{"formula": "CoMnNiPt", "sg": "No. 47", "xc": "DFT (PBEsol)", "atomic volume [Å^3/atom]": 11.9}
{"formula": "InGaSe2", "sg": "R3m", "case": "+2.4% uniaxial strain along [11-20]", "xc": "SevenNet-l3i5+D3(BJ) (machine-learned potential)", "atomic volume [Å^3/atom]": 27.1}
{"formula": "Al2AsP", "sg": "No. 160", "case": "+0.75% biaxial strain in the (11-20) plane", "xc": "DFT (PBEsol)", "atomic volume [Å^3/atom]": 21.9}
{"formula": "Ba2HfO6Ta", "sg": "No. 123", "case": "-3.6% uniaxial strain along [001]", "xc": "DFT (PBE)", "atomic volume [Å^3/atom]": 14.2}
{"formula": "Mo4Se7Te", "sg": "No. 8", "case": "+2% uniaxial strain along [001]", "xc": "PET-OMat-S+D3(BJ) (machine-learned potential)", "atomic volume [Å^3/atom]": 20.6}
{"formula": "V6CN5", "sg": "P2/m", "case": "+1% biaxial strain in the (001) plane", "xc": "GFN1-xTB (tight binding)", "atomic volume [Å^3/atom]": 8.5}
{"formula": "PbNi3SnS2", "sg": "R-3m", "case": "-1.2% biaxial strain in the (0001) plane", "xc": "SevenNet-l3i5 (machine-learned potential)", "atomic volume [Å^3/atom]": 17.5}
{"formula": "As2PbSn", "sg": "No. 160", "xc": "rev-vdW-DF2", "atomic volume [Å^3/atom]": 34.1}
{"formula": "Te8TiW", "sg": "No. 89", "xc": "DFT (PBEsol)", "atomic volume [Å^3/atom]": 28.0}
{"formula": "CrMn2AlN", "sg": "P4/mmm", "xc": "PET-OMat-S (machine-learned potential)", "atomic volume [Å^3/atom]": 11.0}
{"formula": "CGePbSn", "sg": "No. 160", "xc": "DFT-LDA", "atomic volume [Å^3/atom]": 22.3}
{"formula": "CaPbF4", "sg": "P4/nmm", "xc": "SevenNet-0+D3(BJ) (machine-learned potential)", "atomic volume [Å^3/atom]": 15.6}
{"formula": "CsCl-type RuTi", "xc": "r2SCAN meta-GGA", "atomic volume [Å^3/atom]": 14.5, "expt.": "volume 14.47 Å³/atom (diffraction)"}
{"formula": "SrRuO3", "sg": "I4/mcm", "xc": "r2SCAN meta-GGA", "atomic volume [Å^3/atom]": 12.2, "expt.": "SrRuO3 (Pnma): volume 12.08 Å³/atom (diffraction)"}
{"formula": "CoCsF4Li", "sg": "No. 123", "xc": "DFT (PBE)", "remark": "not the ground state", "atomic volume [Å^3/atom]": 17.0}
{"formula": "HfTiSi4", "sg": "F222", "case": "at 2.5 GPa", "xc": "PET-OMat-S (machine-learned potential)", "atomic volume [Å^3/atom]": 15.0}